GGA-PBEsol predicts that Sr3Al2Si2 [Immm] has a phonon-limited resistivity at 300 K along the best direction of 24.86 μΩ cm, a ratio of the highest to the lowest resistivity by direction of 13.71, a phonon-limited resistivity at 77 K by Ziman's formula of 6.83 μΩ cm, a rise of the phonon-limited resistivity with temperature at 300 K of 0.37 % per K, a Drude lifetime of the electrons at 300 K of 18.0 fs and a plasma energy in PBEsol of 2.41 eV.

HSE gives rhombohedral CuLuO2 [R-3m] a calculated band gap of 3.94 eV.

r²SCAN gives Cs2AgPbCl5 [Ima2] a volume of 36.0 Å³ per atom.

r²SCAN predicts that orthorhombic Sn2SrLi [Cmcm] has a formation energy of -0.58 eV per atom.

the Bethe-Salpeter equation (on r2SCAN's bands) predicts that cation-ordered rock-salt NbLi3O4 (gap: G0W0) has a binding energy of the lowest singlet exciton by the Bethe-Salpeter equation of 1.295 eV, a separation of the lowest singlet from the first that isn't dark of 190 meV and a height of the lowest singlet exciton above the lowest triplet of 432.7 meV.

Boltzmann equation in r2SCAN predicts that orthorhombic BaSi2B2O8 [Pnma] (temperature: 300) has a mean lattice thermal conductivity at 300 K by the Boltzmann equation in r2SCAN of 4.48 W/(m K), a lattice thermal conductivity in r2SCAN at 300 K in the worst direction of 3.73 W/(m K), a ratio of the lattice thermal conductivity in r2SCAN at 300 K in the best direction to that in the worst of 1.6, a mean width of the phonons, as a share of their frequency, in r2SCAN at 300 K of 1.2 % and a share of the lattice thermal conductivity that is tunnelling between modes at 300 K by the Boltzmann equation in r2SCAN of 12 %.

r²SCAN predicts that orthorhombic Ga2Sc [Imma] has a volume of 17.7 Å³ per atom. In experiments on it, the volume is 18.06 Å³/atom (diffraction).

r²SCAN predicts that tetragonal Li4PCl [I41/amd] has a magnetic moment of 0.00 μB per atom.

r2SCAN+rVV10 predicts that cubic SnPtScLi [F-43m] has an electron effective mass of 1.45 electron masses.

r²SCAN gives rhombohedral ScKS2 [R-3m] a magnetic moment of 0.00 μB per atom.

r2SCAN+rVV10 predicts that tetragonal AgPd5Se [P4/mmm] has a volume of 16.0 Å³ per atom.

GGA-PBEsol gives Pd3Bi2Te2 [P-3m1] a phonon-limited resistivity at 300 K of 18.3 μΩ cm.

r²SCAN predicts that tetragonal Pb2In2Ba [I4/mmm] has a share of sunlight that a flat surface absorbs of 40 %, a plasmonic quality −ε1/ε2 at 532 nm of 0.20, a reflectance at 532 nm of 61 %, a transmittance of daylight through a film 10 nm thick of 17 % and a contrast of the reflectance between polarisations at 532 nm of 6 points.

r2SCAN+rVV10 predicts that cubic InCsSiF6 [F-43m] has a magnetic moment of 0.00 μB per atom.

HSE predicts that monoclinic Lu4N2Se3 [C2/m] has a calculated least direct gap of 2.35 eV.

G₀W₀@r2SCAN predicts that monoclinic Si2H2BrCl [Pm] (start: r²SCAN) has a least direct gap by G0W0 from r2SCAN of 4.61 eV and an excess of the least direct gap over the band gap by G0W0 from r2SCAN of 0.00 eV.

r2SCAN+rVV10 gives orthorhombic GeOS [Cmc21] a lowest optical vibration at Γ of 93 cm⁻¹ and a highest vibration at Γ, with the longitudinal shift of 921 cm⁻¹.

r²SCAN gives SrZn4O5 [Amm2] (temperature: 300, carriers: electrons, doping: 19) an electronic permittivity, as AMSET was given it of 4.1, a static permittivity, as AMSET was given it of 10.2, a polar phonon's effective energy of 61 meV and a longitudinal modulus, as AMSET was given it of 182 GPa.

r²SCAN gives orthorhombic Na2HPO4 [Pmn21] a calculated band gap of 5.05 eV.

r²SCAN gives tetragonal Be2AuHf2 [P4/mbm] a formation energy of -0.45 eV per atom.

r²SCAN gives tetragonal SnTlRh4Mg2 [P4/mmm] a magnetic moment of 0.00 μB per atom.

r²SCAN gives orthorhombic ZrGe [Cmcm] a volume of 18.8 Å³ per atom.

evGW0 from r2SCAN gives monoclinic Ta2AlScO8 [Cm] a least direct gap by evGW0 of 7.02 eV.

r2SCAN+rVV10 gives CaOs2Si2 [I4/mmm] a density of 9.41 g/cm³, a cohesive energy of 6.37 eV/atom and a states at Fermi level of 0.43 per eV per atom.

r2SCAN+rVV10 gives orthorhombic AlNaSiSe4 [I222] a volume of 25.9 Å³ per atom.

HSE predicts that hexagonal TaNaO2 [P63/mmc] has a calculated band gap of 2.35 eV.

r²SCAN gives LaAlO3 [Imma] a magnetic moment of 0.00 μB per atom.

r²SCAN gives B2 Mg0.5Hg0.5 a share of sunlight that a flat surface absorbs of 9 %, a plasmonic quality −ε1/ε2 at 555 nm of 5.54, a reflectance at 555 nm of 93 %, a transmittance of daylight through a film 10 nm thick of 35 %, a contrast of the reflectance between polarisations at 555 nm of 0 points and a ratio of the second-greatest to the greatest of the three principal plasma energies of 1.

r²SCAN gives TaRu2B2 [P31] a root-mean-square Fermi velocity of 1.37 10⁵ m/s.

Boltzmann equation in r2SCAN gives alpha-BeH2 [Ibam] (temperature: 300) a mean lattice thermal conductivity in r2SCAN at 300 K of 15.9 W/(m K), a lattice thermal conductivity in its worst direction at 300 K by the Boltzmann equation in r2SCAN of 12.29 W/(m K), a ratio of the best direction's lattice thermal conductivity to the worst's at 300 K by the Boltzmann equation in r2SCAN of 1.52, a mean width of the phonons, as a share of their frequency, at 300 K by the Boltzmann equation in r2SCAN of 2.6 % and a share of the lattice thermal conductivity that is tunnelling between modes at 300 K by the Boltzmann equation in r2SCAN of 4 %.

a learned potential, harmonic, on a structure that the potential relaxed and DFT didn't predicts that tetragonal Nb2BaKN4 [P4mm] has a lowest optical phonon at Γ (negative if imaginary) by a learned potential of 72 cm⁻¹, a highest phonon at Γ without the LO shift by a learned potential of 879 cm⁻¹, a lowest phonon among the waves that double the cell (negative if imaginary) by a learned potential of -10 cm⁻¹, a most imaginary phonon (negative, or 0 if there is none) by a learned potential of -88 cm⁻¹ and a top of the phonon spectrum by a learned potential of 881 cm⁻¹.

PBEsol, Reuss's bound at 300 K predicts that Nb2BN [Cmcm] has a Reuss bulk modulus at 300 K by PBEsol of 294 GPa.